We ran PBE+D3(BJ) on monoclinic ordered MoS₁.₇₅Se₀.₂₅ [Cm, monoclinic] and found that its formation energy per atom is -0.96 eV/atom.

We ran MACE-MPA-0 (machine-learned potential) on tetragonal O6 Sn1 Sr2 Ti1 [P4mm, tetragonal] and found that its V/N is 13.1 Å³/atom.

We ran DFT (PBEsol) on orthorhombic Ge1 O4 Zr1 [Cmmm, orthorhombic] and found that its conduction-band effective mass is 0.35 m0.

When tetragonal Ge1 O2 Zn1 [P4mm, tetragonal] is calculated with r²SCAN+rVV10, the theoretical electronic band gap is 1.71 eV.

We ran DFT (r2SCAN) on a sheet of PbBr2 and found that its reciprocal of the direction-averaged inverse hole effective mass is 2.202 m0 and its average in-plane Young's modulus of the sheet is 15.52 N/m.

We ran SevenNet-0 (machine-learned potential) on a sheet of Cr3Se4 (+2% uniaxial strain along a shortest lattice vector, other dimensions held) and found that its strain energy is 1.837 meV per atom and its uniaxial membrane stress (negative in compression) is 1.765 N/m.

When hexagonal Na1 Nb1 S2 [P6₃/mmc, hexagonal] is calculated with DFT (PBE), the theoretical electronic band gap is 0.62 eV.

When monoclinic Ge1 Nb1 Si5 W2 [Cm, monoclinic] is calculated with DFT (PBE), the electronic DOS in a window of about ±0.2 eV centered on the Fermi energy is 0.262 states/eV per atom.

When hexagonal Ga1 P1 [P6̄m2, hexagonal] is calculated with DFT (PBEsol), the V/N is 17.3 Å³/atom. Experiment gives Ga1 P1 (F-43m) a volume of 20.24 Å³/atom (diffraction).

We ran DFT (PBEsol) on rhombohedral ordered Mg₀.₂Cd₀.₂Zn₀.₆S [R3m, rhombohedral] and found that its conduction-band effective mass is 0.17 m0.

We ran DFT (PBE) on monoclinic ordered Sc₀.₇₅Al₀.₁₂₅In₀.₁₂₅N [P2/m, monoclinic] (+1% strain along [010], no Poisson relaxation) and found that its strain energy is 1.278 meV per atom and its uniaxial stress (tension positive) is 3.855 GPa.

We ran DFT (PBEsol) on monoclinic Al1 Ga1 In4 N6 [Cm, monoclinic] and found that its reciprocal of the direction-averaged inverse hole effective mass is 0.251 m0.